Computed values

r²SCAN predicts that Sr3MoO6 (strontium molybdenum oxide) (C2/m) (at 20 GPa) has a photon energy at which the absorption coefficient reaches 10 μm⁻¹ of 3.347 eV, an optical reflectivity at a wavelength of 589 nm of 16.37 %, a real refractive index (589 nm) of 2.359, an optical extinction coefficient at a wavelength of 589 nm of 0.000, a real refractive index (193 nm) of 1.558 and an optical extinction coefficient at a wavelength of 193 nm of 0.143. r²SCAN+D3(BJ) predicts that In7GaSe4S4 (P3m1) (at 0.5 GPa) has a mean atomic volume of 26.9 Å3/atom. r²SCAN predicts that BiS2 (C2/m) (at 4 GPa) has an electron effective mass m* of 0.35 m_e. HSE06 predicts that Nb2MoAl (P4/mmm) has a N(E) within ~0.4 eV of E_F of 0.516 states/eV per atom. r²SCAN-L predicts that Li3CuCl4 (lithium copper chloride) (R3m) has a mean atomic volume of 19.6 Å3/atom. r²SCAN predicts that intermetallic FePd8 (I4/mmm) (on the lattice of FeCo8) has a calculated E_g of 0.00 eV. optB88-vdW gives Ga2STe2 (Imm2) (+1.5% biaxial strain in the (100) plane, other dimensions held) an electron effective mass m* of 0.17 m_e. r²SCAN gives intermetallic PdCu15 (P-6m2) a N(E) within ~0.4 eV of E_F of 0.335 states/eV per atom. revPBE0 gives ZnMn2TiO6 (zinc manganese titanium oxide) (R3) (-0.75% biaxial strain in the (0001) plane) a calculated E_g of 3.43 eV. HSE06 gives In3GaP3As (P3m1) a calculated E_g of 0.85 eV. PBEsol predicts that Cs2HgSe2 (cesium mercury selenide) (C2/m) (on the lattice of Cs2HgPo2) (remark: doubtful: a control may not isolate what it is meant to, or may not be quite as described) has a hole effective mass (harmonic mean over directions) of 1.837 m_e. r²SCAN gives Ba2LaTaO6 (barium lanthanum tantalum oxide) (R-3) a calculated minimum direct energy gap of 4.271 eV. r²SCAN+D3(BJ) predicts that C6H7FO3 (P1) (at 2 GPa) has a mean atomic volume of 7.4 Å3/atom. Measurements on C6H7FO3 (P1) at ambient pressure find a volume of 8.39 Å³/atom (150 K, diffraction). HSE12s gives intermetallic BaCa3Rh6Cu2 (R3m) (-1.2% uniaxial strain along [0001]) a mean atomic volume of 17.8 Å3/atom. PBEsol gives intermetallic Hf3RhNi2Al3 (P-62m) a mean atomic volume of 15.8 Å3/atom. PBEsol predicts that LiLuS2 (lithium lutetium sulfide) (R-3m) has an elastic tensor component C13 of 24.71 GPa, an elastic tensor component C33 of 84.29 GPa, an elastic tensor component C44 of 26.76 GPa, an isotropic Poisson ratio (VRH) of 0.229, a longitudinal sound speed in the polycrystalline material of 4.347 km/s and an isotropic aggregate V_S of 2.578 km/s. r²SCAN gives intermetallic Hf2FeCo6 (C2/m) (+3% biaxial strain in the (010) plane) a net magnetic moment μ of 1.18 μB/atom. r²SCAN+D3(BJ) predicts that C2HgN2Se2 (P2_1/c) (-2% uniaxial strain along [010]) has a calculated E_g of 2.32 eV. PET-MAD-S 1.6 (machine-learned potential) predicts that V2PdAuS4 (P312) has a bulk modulus B_0 of 116 GPa. PBEsol+DMFT predicts that ZrVNi2Si4 (P4mm) has a max. long-lived d moment (PM state) of 0.269 μB, a maximum equal-time d-shell moment of 1.869 μB and a mass enhancement factor of 1.250. HSE06 predicts that CdCr2SnO6 (cadmium chromium tin oxide) (R3) has an electron effective mass m* of 0.42 m_e. r²SCAN predicts that Zn2Sn2AsP2Sb (P1) has a hole effective mass (harmonic mean over directions) of 0.107 m_e. revTPSS gives Sn3P4 (tin phosphide) (P-43m) a hole effective mass (harmonic mean over directions) of 0.395 m_e. HSE06+D3 gives C9H8ClNO3 (P-1) (at 6 GPa) a mean atomic volume of 8.4 Å3/atom. In experiments on C9H8ClNO3 (P-1) at ambient pressure, the volume is 10.76 Å³/atom (120 K, diffraction). r²SCAN gives intermetallic CoLi7 (Fm-3m) (remark: not the ground state; doubtful; without LO-TO splitting) a highest optical phonon frequency at Γ of 412 cm-1. rMS-RPBEl gives intermetallic V7Rh (I4/mmm) (-2% biaxial strain in the (001) plane) an E_strained − E_unstrained of 12.21 meV atom⁻¹ and an average in-plane stress (σ_xx + σ_yy)/2 (tensile > 0) of -8.007 GPa. LDA gives intermetallic Ti5Mo (P-3m1) a calculated E_g of 0.00 eV. GW (G0W0@PBEsol) predicts that LiF2H (R-3m) (+4.5% biaxial strain in the (11-20) plane) has a calculated minimum direct energy gap of 12.36 eV. HSE06+D3 gives RbTaI6 (rubidium tantalum iodide) (C2/m) a calculated minimum direct energy gap of 1.810 eV. HSE06 gives Al4B2N2As3P (P1) a mean atomic volume of 14.8 Å3/atom. r²SCAN predicts that intermetallic La2PdGa3 (Fmmm) (on the lattice of Sr2PdGa3) has a N(E) within ~0.4 eV of E_F of 0.790 states/eV per atom. BLYP gives TaRh2B4 (tantalum rhodium boride) (Immm) a formation energy of -0.35 eV per atom.